Within DFT-PBE, the Lu-Au compound LuAu<sub>2</sub> (I4/mmm, tetragonal) is found to have a length of lattice vector a of 3.684 angstrom and a lattice parameter c of 8.982 angstrom. In the lab, LuAu2 (I4/mmm) shows a = 3.623, c = 8.875 Å (MoSi2 type).
Ga<sub>2</sub>SnGeS<sub>6</sub> (Fdd2, orthorhombic) was studied in revPBE+D3 (remark: D3 may have made this false; it relaxed far from the starting structure), where its heat of formation equals -0.55 eV per atom.
alpha-NiS was studied in revTPSS, where its heat of formation equals -0.24 eV per atom. Measurements on it find a formation enthalpy of -92.8 kJ/mol, or -0.481 eV/atom (NiAs type, 298 K).
Within DFT-r2SCAN, NaVSi<sub>2</sub>O<sub>6</sub> (C2/c, monoclinic) is found to have a second-order elastic constant C<sub>33</sub> of 288 GPa, a second-order elastic constant C<sub>44</sub> of 68.6 GPa and a second-order elastic constant C<sub>66</sub> of 99.4 GPa.
Na<sub>6</sub>Si<sub>3</sub>OS<sub>8</sub> (P2<sub>1</sub>/c, monoclinic) was studied in BEEF-vdW, where its heat of formation equals -1.24 eV per atom.
the europium selenide EuSe<sub>2</sub> (I4/mcm, tetragonal) was studied in PBE0, where its computed E<sub>g</sub> equals 1.81 eV.
Within r2SCAN+D4, YBCO (Ba2YCu3O7) is found to have an orientation-averaged shear modulus G of 67.0 GPa, a Young's modulus of a randomly oriented polycrystal of 172 GPa, a Poisson's ratio of a randomly oriented polycrystal of 0.280, a second-order elastic constant C<sub>11</sub> of 244 GPa, a second-order elastic constant C<sub>12</sub> of 129 GPa and a second-order elastic constant C<sub>13</sub> of 70.0 GPa. In the lab, it shows a shear modulus of 63.1 GPa (corrected for porosity, extrapolated to 0 K, by ultrasonic pulse-echo measurement, on a polycrystal), a Young's modulus of 182 GPa (orthorhombic, 300 K, self-flux grown, AFM force spectroscopy) and a Poisson's ratio of 0.26.
Within OFR2, A15 Nb<sub>3</sub>Al is found to have a length of lattice vector a of 5.167 angstrom. When it is measured, a = 5.184 Å (Cr3Si type).